Q: What does MACE-MPA-0 (machine-learned potential) give for Pt₄Au₃Ag₂Sn₃ (P-3m1) (remark: without LO-TO splitting)?
A: The maximum zone-center phonon frequency (no LO-TO splitting) is 149 1/cm.

Q: What does DFT-PBEsol give for SbFeO2F2 (C2/c) (at 6 GPa)?
A: The atomic volume is 12.0 Å3/atom.
As measured, SbFeO2F2 (C2/c) at ambient pressure has a volume of 13.15 Å³/atom (293 K, diffraction).

Task: estimate the DFT (LDA) result for Fe₅Co₂Pt₂Ni (P4/mmm).
Answer: magnetic moment 1.81 Bohr magnetons per atom

Task: estimate the PBE+D3(BJ) result for Si2GeO6 (C222) (-2% biaxial strain in the (010) plane).
Answer: atomic volume 14.4 Å3/atom

Q: What does rev-vdW-DF2 give for TaReS4 (P-6m2)?
A: The E_f is -0.82 eV atom⁻¹.

Q: What does DFT-PBEsol give for ordered ZnGa₀.₅Al₁.₅O₄ (R-3m) (in the Zn₂InAl₃O₈ lattice)?
A: The mean nearest-neighbor separation is 1.963 angstrom and the ⟨dNN⟩ (Ga site, 6-fold coordination) is 2.024 angstrom.

Task: estimate the DFT-PBEsol result for rock-salt NbC (Fm-3m).
Answer: mass density 7.918 g/cm3, mean nearest-neighbor separation 2.224 angstrom, a 4.448 angstrom and ⟨dNN⟩ (Nb site, 6-fold coordination) 2.224 angstrom
Measurements on it find a density of 7.8 g/cm³ (face-centred cubic) and a = 4.461 Å (γ, fcc (rock-salt)).

Task: estimate the r²SCAN+rVV10 result for ZrSnSe₄ (P-3m1).
Answer: E_f -1.01 eV atom⁻¹

Task: estimate the DFT-PBEsol result for GaAlS₃ (R-3).
Answer: bulk modulus 98 GPa

Task: estimate the revPBE+D3(BJ) result for LiGaSTe (R3m).
Answer: harmonic mean of the directional hole effective masses 0.336 m₀

Task: estimate the DFT-PBE result for rhombohedral perovskite potassium metaniobate.
Answer: a 5.735 angstrom, c 7.060 angstrom, mass density 4.459 g/cm3 and mean nearest-neighbor separation 2.071 angstrom
When KNbO3 (perovskite type) is measured, the density is 4.62 g/cm³ (X-ray cell volume).

Task: estimate the DFT-PBE result for an isolated sheet of ordered SnS₀.₅SeTe₀.₅ (in the Zr₂SSe₂Te lattice) (remark: doubtful).
Answer: work function 5.19 eV

Q: What does DFT-PBE give for TiSiO₄ (titanium orthosilicate) (I-4)?
A: The harmonic mean of the directional hole effective masses is 1.661 m₀, the VRH shear modulus G is 25.69 GPa, the VRH-averaged elastic modulus E is 71.23 GPa, the elastic stiffness c11 is 143.6 GPa and the elastic stiffness c12 is 75.29 GPa.

Q: What does DFT-PBEsol give for rock-salt ZnTe (Fm-3m)?
A: The DOS near EF (about ±0.2 eV) is 0.488 states/eV per atom, the average electron speed at the Fermi level is 6.764 10⁵ m/s, the VRH shear modulus G is 25.99 GPa, the VRH-averaged elastic modulus E is 68.77 GPa, the elastic stiffness c11 is 118.5 GPa and the elastic stiffness c12 is 37.93 GPa.
Experiment gives ZnTe (F-43m) a shear modulus of 23.5 GPa and a Young's modulus of 60 GPa (polycrystal, 298 K).

Task: estimate the SevenNet-0 (machine-learned potential) result for PtSi (F-43m).
Answer: energy per atom referenced to the Pnma structure 363.4 meV per atom

Task: estimate the DFT-PBE result for ordered TiSi₀.₇₅Ge₀.₂₅ (P2/m).
Answer: lowest Γ-point phonon frequency excluding acoustic modes (imaginary reported as negative) 85.98 1/cm

Q: What does PBE+U give for Ba4MnOs2O12 (R3m)?
A: The a is 5.834 angstrom and the c is 28.74 angstrom.

Q: What does PBE+D3 give for Ge₇C (Cm)?
A: The DOS near EF (about ±0.2 eV) is 0.068 states/eV per atom.

Q: What does PBE+D3(BJ) give for ScSbSTe₂ (R3m)?
A: The E_f is -0.83 eV atom⁻¹.

Task: estimate the MACE-MPA-0 (machine-learned potential) result for In4P2AsSb (R3m) (remark: without LO-TO splitting).
Answer: maximum zone-center phonon frequency (no LO-TO splitting) 304 1/cm

Q: What does SevenNet-l3i5 (machine-learned potential) give for ordered Cd₀.₂Hg₀.₈Te (Imm2)?
A: The VRH shear modulus G is 12.06 GPa, the VRH-averaged elastic modulus E is 32.31 GPa, the Poisson's ratio (Hill) is 0.340, the longitudinal acoustic velocity (polycrystalline average) is 2.666 km s⁻¹, the S-wave velocity of the polycrystalline material is 1.312 km s⁻¹ and the Debye temperature from elastic wave velocities is 131.9 K.
Experimentally, Cd0.2Hg0.8Te (alloy, F-43m) has a Young's modulus of 48.1 GPa (single crystal, (111) face, Bridgman-grown).

Q: What does DFT-PBE give for ZrO₂ (zirconium(IV) oxide) (P4₂/nmc)?
A: The atomic volume is 11.6 Å3/atom.
When ZrO2 (P42/nmc) is measured, the volume is 11.13 Å³/atom (diffraction).

Task: estimate the PBE+D3 result for CuAu-ordered Al₀.₅Ga₀.₅As (P-4m2) (biaxial ε∥ = +3%, (110) plane).
Answer: total energy per atom referenced to zero strain 13.29 meV per atom and average in-plane stress (σxx + σyy)/2 (tensile > 0) 2.941 GPa

Task: estimate the DFT-PBEsol result for Bi₂RuFeO₆ (R3) (biaxial ε∥ = +1%, (0001) plane).
Answer: a 5.674 angstrom, c 13.06 angstrom, mass density 9.177 g/cm3, mean nearest-neighbor separation 2.078 angstrom, minimum first-shell coordination distance d_min of Fe 1.984 angstrom and maximum distance from Fe to its first-shell neighbors 2.106 angstrom

Q: What does DFT-PBE give for HfNb₃O₈ (Immm) (biaxial ε∥ = -2%, (001) plane)?
A: The atomic volume is 11.8 Å3/atom.

Task: estimate the DFT-PBE result for Ga₃Al₄PAs₆ (Cm) (biaxial ε∥ = +1%, (100) plane).
Answer: maximum distance from As to its first-shell neighbors 2.509 angstrom and ε⊥ (normal to the (100) plane) -0.489 %

Q: What does DFT-PBE give for Hf₈O₁₃ (R-3) (biaxial ε∥ = -1.6%, (10-10) plane)?
A: The average in-plane stress (σxx + σyy)/2 (tensile > 0) is -3.594 GPa.

Task: estimate the DFT-r2SCAN result for CrMoN₂ (P-3m1) (biaxial ε∥ = -2.25%, (11-20) plane) (remark: doubtful).
Answer: DOS near EF (about ±0.2 eV) 0.649 states/eV per atom and average electron speed at the Fermi level 4.430 10⁵ m/s

Task: estimate the DFT-PBEsol result for Mo₂Al (I4/mmm).
Answer: atomic volume 15.2 Å3/atom

Q: What does HSEsol give for ordered AgGaS₀.₅Se₁.₅ (P3m1) (in the In₂Ga₂SSe₃ lattice)?
A: The calculated VBM–CBM gap is 0.00 eV.

Q: What does PET-OMAD-S (machine-learned potential) give for TiRu (Pm-3m) (in the ZrRu lattice)?
A: The VRH shear modulus G is 64.87 GPa, the VRH-averaged elastic modulus E is 161.6 GPa, the elastic stiffness c11 is 248.4 GPa, the elastic stiffness c12 is 34.43 GPa, the elastic stiffness c44 is 45.85 GPa and the Poisson's ratio (Hill) is 0.245.

Task: estimate the DFT-r2SCAN result for ordered CdSe₀.₂₅Te₀.₇₅ (P3m1) (ε_biax = +2% in the (0001) plane, all other strains zero).
Answer: calculated direct band gap 0.786 eV